Task: estimate the PBEsol result for the (101) tetragonal La3Cr2N6 surface [I4/mmm] (t_film = 11.2 Å) (remark: doubtful).
Answer: net magnetization 0.2 μB/atom

Task: estimate the r²SCAN result for the Ge_Zn defect (6-fold site) in cubic Hf3Zn3N [Fd-3m] (on 1 of 12 sublattice sites).
Answer: energy of substitution 0.0 eV

Task: estimate the sX-LDA result for the (110) tetragonal Ag2SiAs2 surface [I-42d] (t_film = 7.2 Å).
Answer: calculated direct band gap 1.350 eV

Q: What does r²SCAN give for cubic Sr6ZrO8 [Fm-3m]?
A: The G_Hill is 58.80 GPa, the isotropic Young's modulus in the Voigt–Reuss–Hill (VRH) scheme is 145.7 GPa, the C11 is 176.6 GPa, the C12 is 51.31 GPa, the C44 is 56.37 GPa and the Poisson's ratio from the Hill-averaged bulk and shear moduli is 0.239.

Q: What does PBEsol give for the (010) surface of RuBiSb [P21/c] (10.2 Å film) (remark: doubtful)?
A: The vacuum work function is 4.4 eV.

Q: What does r2SCAN+rVV10 give for substitutional vanadium on the Ge site (6-fold site) in titanite-type CaGe2O5 [C2/c] (on 1 of 8 sublattice sites)?
A: The total spin magnetic moment of the cell is 1 μB and the largest on-site spin moment is 0.838 μB.

Q: What does r²SCAN give for triclinic Pt2Au19Cu14 [P1] (closely spaced impurity pair)?
A: The shortest Pt–Pt distance is 2.809 Å.

Q: What does LDA give for the Nb_Ni defect in cubic Ti2Ni [Fd-3m] (on 1 of 8 sublattice sites)?
A: The density of states within about 0.4 eV of the Fermi energy is 1.241 states/eV per atom.

Task: estimate the HSE06 result for the (11-20) rhombohedral CsLaTe2 surface [R3m] (t_film = 11.7 Å).
Answer: calculated energy band gap 2.2 eV

When undoped Ag2CdSiS4 (Pmn21) is measured, the band gap is 2.56 eV (powder, diffuse reflectance).
Task: estimate the DSH result for the Ga_Cd defect in wurtz-stannite Ag2CdSiS4 (on 1 of 4 sublattice sites).
Answer: calculated largest energy gap near the Fermi level 1.263 eV, calculated HOMO-LUMO gap 0.726 eV, total spin magnetic moment of the cell 1 μB and largest on-site spin moment 0.253 μB

Q: What does HSE06 give for the (001) tetragonal Co2Ni surface [I41/amd] (t_film = 15.5 Å) (remark: doubtful: the run may have ended in a false, metastable or unconverged electronic or spin state)?
A: The net magnetization is 1.6 μB/atom.

Task: estimate the HSE06 result for the neutral Vac_Ga defect (5-fold site) in tetragonal Ca2CuGa3Al4 [P-4m2] (cell size N_atoms = 30).
Answer: density of states within about 0.4 eV of the Fermi energy 0.274 states/eV per atom

Task: estimate the r²SCAN result for the Te_B defect (site 2 of 3) in tetragonal YB4 (yttrium tetraboride) [P4/mbm] (on 1 of 32 sublattice sites).
Answer: lattice parameter along the a axis 7.244 Å, length of lattice vector c 4.086 Å, average distance from the impurity site to the 3 nearest atoms 2.107 Å and relative change in mean atomic volume 5.724 %

Task: estimate the HSE06 result for the O_F defect in trigonal RbAgPtF6 [P312] (doped with 16.7% oxygen) (remark: doubtful).
Answer: calculated largest energy gap near the Fermi level 2.131 eV

Q: What does HSE06 give for the neutral Hf_i defect in trigonal Hf3CrAl3Ge2 [P31m] (27 atoms per supercell, pure elements as reference) (remark: doubtful: it includes the strain energy of another functional's geometry)?
A: The E_form is 5.0 eV.

Q: What does EV93 give for the Sn_Al defect (6-fold site) in a sheet of Al2S3 (aluminium sulphide) (on 1 of 8 sublattice sites) (remark: doubtful)?
A: The vacuum work function is 4.5 eV.

Task: estimate the HSE06 result for the (11-20) trigonal Co2AgAl surface [P3m1] (t_film = 8.1 Å) (remark: doubtful: it includes the strain energy of another functional's geometry).
Answer: surface energy σ 1.4 J m-2

Q: What does r2SCAN+rVV10 give for the (10-10) surface of Sc2ZrAl6 [P6/mmm] (13.3 Å film)?
A: The surface energy σ is 1.5 J m-2.

Task: estimate the r2SCAN+SOC result for ScZrRuGa [P4mm].
Answer: density of states within about 0.2 eV of the Fermi energy 0.300 states/eV per atom and average band velocity magnitude at E_F 3.467 10⁵ m/s

Task: estimate the r2SCAN+SOC result for the Sb_S defect (next to 2 Sn and 1 Zr) in monoclinic ordered Zr0.5Ti0.5SnS4 [P2/m] (on 1 of 16 sublattice sites).
Answer: density of states within about 0.4 eV of the Fermi energy 0.239 states/eV per atom

Task: estimate the PBEsol result for the neutral Vac_Y defect in tetragonal Y2Ni4ZnAs3 [P-4m2] (cell size N_atoms = 30).
Answer: density of states within about 0.4 eV of the Fermi energy 0.595 states/eV per atom

Q: What does PBEsol give for hexagonal ErH3O3 [P63/m] (remark: not the ground state)?
A: The largest on-site spin moment is 2.893 μB.

Task: estimate the SOGGA result for the (110) tetragonal Ti3TaRu2 surface [P4/mmm] (t_film = 8.6 Å).
Answer: density of states within about 0.2 eV of the Fermi energy 0.777 states/eV per atom

Task: estimate the AM05 result for the (001) orthorhombic CoPd2 surface [Immm] (t_film = 12.1 Å).
Answer: vacuum work function 4.5 eV